- BaCu2In3 (P6/mmm): PBEsol volume 22.4 Å³/atom
- Sc2HfAl2C3O2 (R3m): r2SCAN volume 11.8 Å³/atom
- TlRu3Te3 (P63/m): r2SCAN+rVV10 volume 23.9 Å³/atom
- AgO (F-43m): r2SCAN volume 15.7 Å³/atom; vs measured: volume 13.96 Å³/atom (diffraction)
- SiCl2 (Pnma): optB86b-vdW volume 28.4 Å³/atom; vs measured: SiCl2 (C2/c): volume 30.35 Å³/atom (293 K, diffraction)
- HgIO3 (P-1): r2SCAN+rVV10 volume 17.8 Å³/atom
- NaLi2PH2 (P21/m): r2SCAN+rVV10 volume 13.1 Å³/atom
- Li2RhGa (F-43m): r2SCAN volume 13.1 Å³/atom; vs measured: volume 13.72 Å³/atom (diffraction)
- NaAuSe (Pnma): r2SCAN+rVV10 volume 23.9 Å³/atom
- Li2CaPd2 (I4/mmm): PBEsol volume 18.1 Å³/atom
- Bi13O20 (R3): r2SCAN+rVV10 volume 16.2 Å³/atom; vs measured: Bi13O20 (I23): volume 16.32 Å³/atom (diffraction)
- PbCl2-type BaCl2: r2SCAN+rVV10 volume 28.9 Å³/atom; vs measured: volume 29.24 Å³/atom (diffraction)